Computed values

Q: What does PBE give for BiAlBr6 (space group P-1)?
A: The density is 3.69 g/cm³, the energy above competing phases is 10 meV/atom and the cohesive energy is 2.71 eV/atom.

Q: What does PBE give for PdCl2 (space group Im-3m)?
A: The volume is 35.9 Å³ per atom.
As measured, PdCl2 (Pnnm) has a volume of 23.33 Å³/atom (diffraction).

Q: What does r2SCAN give for Ti5ReSi4 (space group P4/m)?
A: The energy of formation is -0.79 eV per atom.

Task: estimate the r2SCAN+rVV10 result for Cs2KBi (space group P63/mmc).
Answer: energy of formation -0.53 eV per atom

Task: estimate the r2SCAN+rVV10 result for PdAu2O4 (space group I41/a).
Answer: net moment 0.00 μB per atom

Q: What does r2SCAN give for ZnSi(OH)6 (space group R3)?
A: The net moment is 0.00 μB per atom.

Task: estimate the PBE result for MgCO3 (space group Pmmn).
Answer: volume 10.1 Å³ per atom
In experiments on MgCO3 (R-3c), the volume is 9.30 Å³/atom (diffraction).

Task: estimate the the RPA on formation and cohesion (on PBEsol's orbitals) result for B82-Zr2Al (space group P63/mmc).
Answer: cohesive energy by the RPA 5.44 eV per atom

Q: What does PBE give for TaOs (space group P4/nmm)?
A: The net moment is 0.00 μB per atom.

Task: estimate the HSE06 result for CsLi3Cd2S4 (space group I-4m2).
Answer: theoretical band gap 3.21 eV

Task: estimate the r2SCAN result for Pb2CuGe2O7 (space group C2/c).
Answer: volume 15.9 Å³ per atom

Task: estimate the r2SCAN result for CeMg2Si2 (space group P4/mmm).
Answer: density 3.88 g/cm³, energy above competing phases -9 meV/atom, cohesive energy 3.82 eV/atom and states at Fermi level 0.82 per eV per atom

Q: What does HSE06 give for Rb2NaScF6 (space group Fm-3m)?
A: The net moment is 0.00 μB per atom.

Task: estimate the r2SCAN+rVV10 result for BePtTe3 (space group R-3).
Answer: volume 25.6 Å³ per atom

Q: What does r2SCAN+rVV10 give for CePtAu (space group C2/m)?
A: The energy of formation is -0.91 eV per atom.

Task: estimate the r2SCAN+D4 result for SbHCl2 (space group P21/m).
Answer: volume 25.7 Å³ per atom